DFT results

| Formula | Symmetry | Case | Functional | Result | expt. |
|---|---|---|---|---|---|
| PbNb2O6 | #162 | - | r2SCAN | mean atomic volume 14.5 Å³ per atom | PbNb2O6 (R3m): volume 13.62 Å³/atom (diffraction) |
| CsZnInTe3 | #15 | temperature: 300 | Boltzmann equation in PET-MAD, on a structure that the potential relaxed and DFT didn't | relative coherence contribution to the lattice thermal conductivity at 300 K (BTE, machine-learned potential) 32.22 %; four-phonon scattering rate normalized to the total rate for heat-carrying phonons at 300 K (BTE with MLP force constants) 15.1 %; Λ50 at 300 K (phonon BTE, MLIP) 14.9 nm; κ_lat (a axis, 300 K, MLIP-BTE) 0.53 W m-1 K-1; lattice thermal conductivity along the b axis at 300 K from the Boltzmann transport equation with a machine-learning potential 0.53 W m-1 K-1; c-axis lattice thermal conductivity at 300 K from the Boltzmann transport equation with a machine-learned potential 0.26 W m-1 K-1 | - |
| Cu2O3 | #43 | - | r2SCAN+U | calculated density 5.89 g/cm³; formation energy with respect to competing phases 167 meV/atom | - |
| Ga2TaO3 | #162 | - | r2SCAN+rVV10 | width of the transparency window above the lowest plasmon 0.00 eV; bandwidth of hyperbolic dispersion 2.53 eV; chroma 4; L* 83; a* (CIE 1976 L*a*b*) -1; b* 4 | - |
| TaCrB2 | #38 | - | r2SCAN | calculated density 10.77 g/cm³; formation energy with respect to competing phases 80 meV/atom; energy of cohesion 6.53 eV/atom; electronic DOS g(EF) 0.52 per eV per atom | - |
| SrCuAl3 | I4mm | spin-orbit: if heavy | phonons alone in r2SCAN, at 300 K | resistivity due to phonon scattering at 300 K, calculated with the r2SCAN functional and any correction for spin-orbit interaction 10.89 uOhm cm; electronic mean free path ℓ at T = 300 K from r²SCAN, with any spin–orbit coupling correction included 12.7 nm | - |
| Sn2BNSe2 | #4 | - | r2SCAN+rVV10 | ΔEf -0.75 eV/atom | - |
| Cs6Cu3P2 | #164 | - | a learned potential, on a structure that the potential relaxed and DFT didn't | V_MLIP (MLIP-relaxed geometry, not DFT-relaxed) 60.76 Å³ per atom; formation energy from a machine-learning potential on its own relaxed structure without DFT relaxation -0.149 eV/atom; MLIP energy above competing phases (MLIP-relaxed structure, no DFT relaxation) 132 meV/atom | - |
| Ag2HgAl2 | #139 | - | r2SCAN+rVV10 | calculated density 8.95 g/cm³; formation energy with respect to competing phases 67 meV/atom; energy of cohesion 2.88 eV/atom; electronic DOS g(EF) 0.35 per eV per atom | - |
| PbHfCl6 | #84 | - | HSE06 | calculated VBM–CBM gap 4.54 eV | - |
| CuAu-ordered GaSb0.5As0.5 | #115 | - | r2SCAN+rVV10 | mean atomic volume 25.4 Å³ per atom | - |
| La5NdAl6O18 | #150 | temperature: 300, grain: 20 | Boltzmann equation in the hybrid HSE06 | orientationally averaged κph at T = 300 K from the BTE with HSE06 force constants 7.38 W m-1 K-1; HSE06 Boltzmann-transport lattice thermal conductivity κl along the poorest-conducting direction at 300 K 6.60 W m-1 K-1; ratio of κL along the most conductive direction to that along the least conductive at 300 K (Boltzmann transport, HSE06) 1.36; phonon ⟨Γ/ω⟩ at 300 K (HSE06, BTE) 2.39 %; directionally averaged HSE06 κL at 300 K with 20 nm grains 5 W m-1 K-1 | - |